We ran HSE06@PBE on SnGe2SiO8 (Cmm2) ((001) plane strained biaxially by -2%) and found that its calculated Eg^dir is 3.454 eV.
When NaGeNO (Pca21) is calculated with DFT-PBEsol, the calculated Eg^dir is 2.992 eV.
When a sheet of Bi4S3Te3 (+2.4% biaxial strain in its plane) is calculated with PBE+D3(BJ), the calculated Eg^dir is 0.732 eV.
We ran DFT-PBE on InGaPAs (Pmm2) ((100) plane strained biaxially by -0.5%) and found that its calculated Eg^dir is 0.156 eV.
When PbSiC2 (P3m1) ((0001) plane strained biaxially by -3%, remaining dimensions unchanged) is calculated with GW (G0W0@PBEsol), the calculated Eg^dir is 1.059 eV.
When Sn7GeO8 (Cm) is calculated with DFT-HSE06, the calculated Eg^dir is 2.365 eV.
We ran GW (G0W0@PBE) on HfSSe (P-3m1) and found that its calculated Eg^dir is 2.492 eV.
We ran DFT (LDA) on Zn6SSe3Te2 (P3m1) and found that its calculated Eg^dir is 0.330 eV.
We ran SCAN on stannite-type CuZn2GaS4 (ε_[001] = +1.5%, uniaxial) and found that its calculated Eg^dir is 1.749 eV.
We ran revPBE+D3(BJ) on ordered CdS0.5Se0.5 (P3m1) and found that its calculated Eg^dir is 0.798 eV.
When TiO2-II (Pbcn) (+2% uniaxial strain along [010], other dimensions held) is calculated with GFN1-xTB (tight binding), the calculated Eg^dir is 2.064 eV. In experiments on unstrained TiO2 (anatase, I41/amd), the smallest direct gap is 3.5 eV.
We ran GW (G0W0@PBE) on ordered Sc0.5Al0.5N (R-3m) and found that its calculated Eg^dir is 3.872 eV.
We ran GLLB-SC on PbHfO3 (Amm2) ((100) plane strained biaxially by -1.2%) and found that its calculated Eg^dir is 4.919 eV. In the lab, unstrained PbHfO3 (perovskite, Pbam) shows a band gap of 3.4 eV (optical measurement).
We ran HSE06@PBE on Cd4Al6O12S (I-43m) (-1% uniaxial strain along [111]) and found that its calculated Eg^dir is 4.312 eV.
We ran rev-vdW-DF2 on ordered SnS0.5Se0.5 (Pmn21) and found that its calculated Eg^dir is 0.836 eV.
When ε-Bi2O3 ((100) plane strained biaxially by +1%, remaining dimensions unchanged) is calculated with HSE06@PBE, the calculated Eg^dir is 3.382 eV. Measurements on unstrained Bi2O3 (β, tetragonal, P-421c) find a band gap of 2.58 eV.